First-principles data

Task: estimate the vdW-DF2 result for Cs3Na3H4F2 [Amm2].
Answer: volume 24.1 Å³ per atom

Experiment gives BaBiO2I (Cmcm) a volume of 24.69 Å³/atom (diffraction).
Q: What does r2SCAN+D3(BJ) give for BaBiO2I [I4mm]?
A: The volume is 24.2 Å³ per atom.

Q: What does PET-OMat-S (machine-learned potential) give for Cd3Hg2Te5 [I-4m2]?
A: The volume is 36.6 Å³ per atom.

Q: What does r2SCAN meta-GGA give for Al4GeSb2Te [I-42m]?
A: The volume is 28.1 Å³ per atom.

Q: What does mBEEF give for NiPdFe [I4mm]?
A: The volume is 12.5 Å³ per atom.

Q: What does MS1 give for Zn2Pt2Si [P-3m1]?
A: The volume is 15.4 Å³ per atom.

Task: estimate the MACE-MPA-0 (machine-learned potential) result for Ti3MoSi2 [Fmm2] (+1% uniaxial strain along [010]).
Answer: volume 15.1 Å³ per atom

Task: estimate the r2SCAN meta-GGA result for AlIn3As4 [R3m] (under uniaxial strain of +0.8% in the [11-20] direction).
Answer: volume 27.1 Å³ per atom

Q: What does PET-OMAD-S (machine-learned potential) give for Cu3YSb2 [P-3m1]?
A: The volume is 18.3 Å³ per atom.

Task: estimate the r2SCAN meta-GGA result for VMoN [P3m1].
Answer: volume 11.4 Å³ per atom

Q: What does DFT-LDA give for In2Ga2STe3 [P3m1]?
A: The volume is 29.4 Å³ per atom.

Task: estimate the WC result for CuPtSb2 [P-3m1].
Answer: volume 20.2 Å³ per atom

Q: What does DFT (PBEsol) give for Zn2Be2MgTe5 [R3m]?
A: The volume is 26.5 Å³ per atom.

Q: What does DFT (PBEsol) give for Mg4Ag3In [P4/mmm]?
A: The volume is 18.7 Å³ per atom.

Task: estimate the SevenNet-0 (machine-learned potential) result for SnVHf [I4/mmm] (remark: doubtful: it relaxed to a cell whose proportions differ from the given one's by over 8%).
Answer: volume 20.4 Å³ per atom

Q: What does DFT (PBEsol) give for Ti2VSn [Ama2]?
A: The volume is 16.4 Å³ per atom.

Task: estimate the r2SCAN meta-GGA result for Zr2ScN [Cmmm].
Answer: volume 18.3 Å³ per atom

Task: estimate the HSE06 hybrid DFT result for SnPd8Ge [C2/m].
Answer: volume 16.6 Å³ per atom

Task: estimate the r2SCAN meta-GGA result for LiPbIrH6 [F-43m].
Answer: volume 10.8 Å³ per atom

Task: estimate the HISS result for WV [Pm-3m].
Answer: volume 14.2 Å³ per atom

As measured, Zn2SiO4 (R-3) has a volume of 12.46 Å³/atom (diffraction).
Task: estimate the DFT (PBEsol) result for zinc silicate phase III.
Answer: volume 12.4 Å³ per atom

Task: estimate the optB86b-vdW result for Pt3YP [P4mm].
Answer: volume 17.4 Å³ per atom

Q: What does SOGGA11 give for InHgCuS3 [P1]?
A: The volume is 24.3 Å³ per atom.

Task: estimate the rigid-ion Morse (force field) result for ZnMg3O4 [P-6m2] (-0.75% (0001) biaxial strain).
Answer: volume 11.0 Å³ per atom